Computed values

## rock-salt ZrN (Fm-3m), +1.2% biaxial strain in the (001) plane
GGA-PBEsol results
resistivity at 300 K: 12.3 μΩ cm
experiment: unstrained ZrN (cubic (A1), Fm-3m): resistivity 13.6 μΩ cm

## TiHfCN (P3m1)
GGA-PBEsol results
resistivity at 300 K: 33.2 μΩ cm

## rock-salt yttrium monoselenide (Fm-3m), +1% (001) biaxial strain
GGA-PBEsol results
resistivity at 300 K: 34.7 μΩ cm

## titanium mononitride, fixed TiC cell
r²SCAN results
resistivity at 300 K: 26.0 μΩ cm
experiment: unstrained TiN (Fm-3m): resistivity 21.7 μΩ cm (bulk)

## NbW3 (P4/mmm)
GGA-PBEsol results
resistivity at 300 K: 3.9 μΩ cm

## ZrTiHf2N4 (I-4m2)
GGA-PBEsol results
resistivity at 300 K: 18.3 μΩ cm

## 3R-calcium disilicide (R-3m)
r²SCAN results
remark: doubtful
resistivity at 300 K: 42.7 μΩ cm
experiment: resistivity 33.2 μΩ cm (3-layer polytype, polycrystal, 273 K)

## NiWMoAl (F-43m)
GGA-PBEsol results
resistivity at 300 K: 30.3 μΩ cm

## TiTaC2 (R-3m)
r²SCAN results
resistivity at 300 K: 15.8 μΩ cm

## scandium monoselenide (Fm-3m), fixed ScS cell
r²SCAN results
remark: doubtful
resistivity at 300 K: 22.8 μΩ cm

## TaWN (P3m1), on the lattice of TaWC
GGA-PBEsol results
remark: doubtful
resistivity at 300 K: 43.4 μΩ cm

## rock-salt hafnium mononitride, -3.6% (110) biaxial strain
GGA-PBEsol results
resistivity at 300 K: 9.5 μΩ cm
experiment: unstrained HfN (cubic, Fm-3m): resistivity 33 μΩ cm (298 K)

## AlB2-type ZrB2 (P6/mmm), at 2.5 GPa
GGA-PBEsol results
resistivity at 300 K: 4.6 μΩ cm
experiment: ZrB2 (P6/mmm) at ambient pressure: resistivity 9.2 μΩ cm (298 K)

## L11 PtCu (R-3m), +4.5% uniaxial strain along [0001], other dimensions held
GGA-PBEsol results
resistivity at 300 K: 3.8 μΩ cm

## NbW2CN2 (P-6m2)
r²SCAN results
resistivity at 300 K: 17.4 μΩ cm

## rock-salt tantalum monocarbide
GGA-PBEsol results
resistivity at 300 K: 15.1 μΩ cm
experiment: resistivity 30 μΩ cm (NaCl type)

## Mo (Im-3m), +2% uniaxial strain along [111]
r²SCAN results
resistivity at 300 K: 5.5 μΩ cm
experiment: unstrained Mo (Im-3m): resistivity 5.17 μΩ cm (273 K)

## LaPt5 (P6/mmm)
r²SCAN results
resistivity at 300 K: 23.0 μΩ cm

## L12 YIn3, +1% biaxial strain parallel to (001), zero out-of-plane strain
GGA-PBEsol results
resistivity at 300 K: 13.5 μΩ cm
experiment: unstrained YIn3 (Pm-3m): resistivity 8 μΩ cm (single crystal, 295 K, four-wire resistance)

## W7Mo (Pm-3)
GGA-PBEsol results
resistivity at 300 K: 14.4 μΩ cm

## B1 lutetium monosulfide, +0.75% (001) biaxial strain
r²SCAN results
resistivity at 300 K: 31.3 μΩ cm

## hcp Hf (P63/mmc), +1.5% shear strain between [0001] and [11-20]
GGA-PBEsol results
resistivity at 300 K: 30.4 μΩ cm
experiment: unstrained Hf (hcp, P63/mmc): resistivity 35.5 μΩ cm

## MoAl2 (P4/mmm)
GGA-PBEsol results
resistivity at 300 K: 20.2 μΩ cm
experiment: MoAl2 (phase not stated): resistivity 241 μΩ cm (293 K)

## L12 ScPt3 (Pm-3m)
GGA-PBEsol results
resistivity at 300 K: 15.0 μΩ cm

## Cu3Al (Pm-3n)
GGA-PBEsol results
resistivity at 300 K: 12.4 μΩ cm

## W2RuPt (Pmm2)
GGA-PBEsol results
resistivity at 300 K: 21.0 μΩ cm

## ScAu2 (I4/mmm)
r²SCAN results
resistivity at 300 K: 10.0 μΩ cm

## TaNbC (P3m1), 1 + 1 superlattice
GGA-PBEsol results
resistivity at 300 K: 21.1 μΩ cm

## V (Im-3m), -1% biaxial strain in the (001) plane
GGA-PBEsol results
resistivity at 300 K: 23.3 μΩ cm
experiment: unstrained V (bcc, Im-3m): resistivity 20 μΩ cm (298 K)

## AuCu3-type ScIn3
r²SCAN results
resistivity at 300 K: 15.7 μΩ cm

## ordered Hf0.5Ti0.5N (P-6m2), fixed HfZrN2 cell
r²SCAN results
resistivity at 300 K: 54.4 μΩ cm

## CoRuAl2 (P4/mmm), superlattice with 1/1 periodicity
r²SCAN results
resistivity at 300 K: 6.8 μΩ cm